{"compound": "La4Cu6MnS10", "space_group": "P-1", "method": "r²SCAN", "volume per atom [Å3/atom]": 19.4, "measured": "volume = 19.36 Å³/atom (diffraction)"}
{"compound": "MgS2O6F2", "space_group": "P-3", "method": "r²SCAN+rVV10", "volume per atom [Å3/atom]": 13.0}
{"compound": "BaAg2GeSe4", "space_group": "I222", "method": "r²SCAN+rVV10", "volume per atom [Å3/atom]": 26.4, "measured": "volume = 26.44 Å³/atom (diffraction)"}
{"compound": "NaCuTe", "space_group": "P4/nmm", "method": "r²SCAN", "volume per atom [Å3/atom]": 22.5, "measured": "volume = 22.73 Å³/atom (diffraction)"}
{"compound": "MgZnTe2", "space_group": "P-4m2", "method": "r²SCAN+rVV10", "volume per atom [Å3/atom]": 30.7}
{"compound": "PrCuSe2", "space_group": "P2_1/c", "method": "r²SCAN", "volume per atom [Å3/atom]": 22.9, "measured": "volume = 22.32 Å³/atom (diffraction)"}
{"compound": "CaFe3O(PO4)3", "space_group": "P2_1/m", "method": "r²SCAN+U", "volume per atom [Å3/atom]": 12.0, "measured": "volume = 11.91 Å³/atom (293 K, diffraction)"}
{"compound": "Ti5CN4", "space_group": "R-3m", "method": "r²SCAN", "volume per atom [Å3/atom]": 9.6}
{"compound": "manganese(II) tetrafluoroborate", "space_group": "Pnma", "method": "r²SCAN+U", "volume per atom [Å3/atom]": 11.5, "measured": "volume = 11.58 Å³/atom (diffraction)"}
{"compound": "BaSn3Te4", "space_group": "Cmmm", "method": "r²SCAN+rVV10", "volume per atom [Å3/atom]": 34.8}
{"compound": "LaFeN2", "space_group": "P3_121", "method": "r²SCAN", "volume per atom [Å3/atom]": 14.8}
{"compound": "Nd2Cu2Cd", "space_group": "Cmmm", "method": "r²SCAN", "volume per atom [Å3/atom]": 22.9}
{"compound": "MnGa4", "space_group": "Im-3m", "method": "r²SCAN", "volume per atom [Å3/atom]": 17.3}
{"compound": "ErPd3S4", "space_group": "Pm-3n", "method": "r²SCAN", "volume per atom [Å3/atom]": 18.4}
{"compound": "ordered Mg0.5Hg0.5Se", "space_group": "P3m1", "method": "r²SCAN+rVV10", "volume per atom [Å3/atom]": 27.5}
{"compound": "ScOBr", "space_group": "Pmmn", "method": "r²SCAN+rVV10", "volume per atom [Å3/atom]": 20.1, "measured": "volume = 20.36 Å³/atom (293 K, diffraction)"}